{"compound": "hexagonal La2O3", "space_group": "P-3m1", "observed": "band gap 5.4 eV (single crystal, optical absorption edge)", "method": "DFT-HSE06", "computed bandgap [eV]": 5.28}
{"compound": "rock-salt GeS", "space_group": "Fm-3m", "method": "DFT-r2SCAN", "remark": "doubtful: it includes the strain energy of another functional's geometry", "relative energy vs. the Pnma polymorph [meV per atom]": 99.67}
{"compound": "LiYAgP2", "space_group": "Pmmm, orthorhombic", "system": "-1% uniaxial strain parallel to [010]", "method": "optB88-vdW", "electronic DOS in a window of about ±0.2 eV centered on the Fermi energy [states/eV per atom]": 0.396}
{"compound": "ordered Si0.5Sn0.5", "space_group": "P63mc, hexagonal", "method": "DFT-PBEsol", "volume per atom [Å3/atom]": 26.9}
{"compound": "TiNb5W2C4", "space_group": "Pm, monoclinic", "method": "PET-MAD-S 1.6 (machine-learned potential)", "remark": "without LO-TO splitting", "top zone-centre optical mode [cm-1]": 648}
{"compound": "MgAl", "space_group": "R-3m, rhombohedral", "method": "DFT-PBE", "remark": "without LO-TO splitting", "top zone-centre optical mode [cm-1]": 299}
{"compound": "cubic cobaltosic oxide", "observed": "volume 9.43 Å³/atom (301 K, diffraction)", "method": "DFT-PBE", "remark": "doubtful", "volume per atom [Å3/atom]": 9.3}
{"compound": "CuNiAuZn", "space_group": "F-43m, cubic", "system": "in the unit cell of PdNiAuZn", "method": "DFT-r2SCAN", "magnetic moment [μB per atom]": 0.00}
{"compound": "Sr2MnO3Cl", "space_group": "P4/nmm, tetragonal", "system": "FM state", "method": "HSEsol", "largest atomic spin magnetic moment [μB]": 3.607}
{"compound": "KLaRu2O6", "space_group": "P4/mmm, tetragonal", "system": "applied [100]–[001] shear of +6.75%", "method": "DFT-PBE", "mean nearest-neighbour (NN) spacing [Å]": 2.109, "shortest Ru–X distance (X in the first shell) [Å]": 1.883, "maximum first-shell bond length around ruthenium [Å]": 2.042}
{"compound": "ordered W0.75Mo0.25SSe", "space_group": "Pmm2, orthorhombic", "system": "(010) in-plane biaxial strain of +2%, no out-of-plane cell relaxation", "method": "PBE+D3(BJ)", "strain energy Es [meV per atom]": 11.55, "direction-averaged in-plane stress σip (positive for tension) [GPa]": 4.933}
{"compound": "iron monoarsenide", "space_group": "F-43m, cubic", "method": "DFT-PBEsol", "electronic DOS in a window of about ±0.2 eV centered on the Fermi energy [states/eV per atom]": 0.794, "mean carrier speed at the Fermi energy [10⁵ m/s]": 3.576}
{"compound": "Bi3SbTe6", "system": "sheet", "method": "HSE06@PBE", "computed Eg^dir [eV]": 1.602}
{"compound": "HfPtS4", "space_group": "P2/m, monoclinic", "system": "under biaxial strain of -1.2% in the (100) plane", "method": "HSE06@PBE", "computed bandgap [eV]": 1.30}
{"compound": "aluminium thiophosphate", "space_group": "P-42c, tetragonal", "method": "GW (G₀W₀@PBE)", "computed bandgap [eV]": 4.01}
{"compound": "MoReSe4", "space_group": "P-6m2", "system": "at 4.5 GPa", "method": "PBE+D3(BJ)", "electronic DOS in a window of about ±0.2 eV centered on the Fermi energy [states/eV per atom]": 0.469}
{"compound": "CoPdSi", "space_group": "F-43m, cubic", "method": "WC", "electronic DOS in a window of about ±0.2 eV centered on the Fermi energy [states/eV per atom]": 0.620, "mean carrier speed at the Fermi energy [10⁵ m/s]": 4.320}
{"compound": "IrCo", "space_group": "R-3m, rhombohedral", "system": "-0.8% uniaxial strain parallel to [11-20]", "method": "DFT (LDA)", "remark": "not the ground state", "magnetic moment [μB per atom]": 0.68}
{"compound": "MgY2Ge2", "space_group": "P4/mbm, tetragonal", "method": "DFT-PBE", "a [Å]": 7.280, "length of lattice vector c [Å]": 4.246, "ρ [g/cc]": 5.126, "mean nearest-neighbour (NN) spacing [Å]": 2.777}
{"compound": "GaAl2Sb3", "space_group": "P3m1, trigonal", "system": "+1.2% uniaxial strain parallel to [0001]", "method": "HSE06@PBE", "computed Eg^dir [eV]": 0.947}
{"compound": "ordered CdS0.5Se0.25Te0.25", "space_group": "C2/m, monoclinic", "method": "DFT-r2SCAN", "computed bandgap [eV]": 0.00}
{"compound": "ordered Hf0.5Ti0.5Se2", "system": "two-dimensional structure, +2% uniaxial strain along the shortest lattice vector", "method": "DFT (LDA)", "strain energy Es [meV per atom]": 3.289, "uniaxial membrane stress (negative in compression) [N/m]": 1.375}
{"compound": "Ga2AlBAs4", "space_group": "P3m1", "system": "-4.5% uniaxial strain along [1-100]", "method": "GFN1-xTB (tight binding)", "strain energy Es [meV per atom]": 12.28, "σ_uniaxial (tensile > 0) [GPa]": -4.229}
{"compound": "CoPtCu6", "space_group": "P-6m2, hexagonal", "system": "under biaxial strain of -0.75% in the (0001) plane", "method": "DFT-PBE", "strain perpendicular to the (0001) plane [%]": 0.574}
{"compound": "ordered Cd0.5Zn1.5SnO3", "space_group": "Pmm2, orthorhombic", "method": "PBE+D3(BJ)", "maximum first-shell bond length around zinc [Å]": 2.126}
{"compound": "Zr2Rh4AlSb", "space_group": "R-3m, rhombohedral", "system": "under biaxial strain of -2% in the (0001) plane", "method": "DFT-PBEsol", "electronic DOS in a window of about ±0.2 eV centered on the Fermi energy [states/eV per atom]": 0.358, "strain energy Es [meV per atom]": 11.29, "direction-averaged in-plane stress σip (positive for tension) [GPa]": -5.694}
{"compound": "LaYNb2O8", "space_group": "C2, monoclinic", "system": "applied [001]–[010] shear of +3.38%", "method": "DFT-PBE", "mean nearest-neighbour (NN) spacing [Å]": 1.968, "shortest Nb–X distance (X in the first shell) [Å]": 1.857, "maximum first-shell bond length around niobium [Å]": 1.913}
{"compound": "MoNiSi", "space_group": "F-43m, cubic", "method": "DFT-PBE", "ΔEf [eV atom⁻¹]": 0.02}
{"compound": "VO2(B)", "space_group": "C2/m", "method": "RPBE", "electronic DOS in a window of about ±0.4 eV centered on the Fermi energy [states/eV per atom]": 0.403, "spin polarisation of the electronic states near the Fermi level [%]": 95.67, "largest atomic spin magnetic moment [μB]": 1.194}
{"compound": "MnGeS2", "space_group": "C2/m, monoclinic", "system": "under biaxial strain of -1% in the (001) plane", "method": "MACE-MPA-0 (machine-learned potential)", "volume per atom [Å3/atom]": 18.8}
{"compound": "BC8 carbon", "system": "under biaxial strain of -2.4% in the (110) plane", "observed": "unstrained C (diamond): smallest direct gap 7.3 eV (E0' transition)", "method": "rSCAN", "computed Eg^dir [eV]": 2.488}
{"compound": "In6As5N", "space_group": "P31m", "system": "+2.4% biaxial strain in the (0001) plane", "method": "PET-OMat-S+D3(BJ) (machine-learned potential)", "volume per atom [Å3/atom]": 26.8}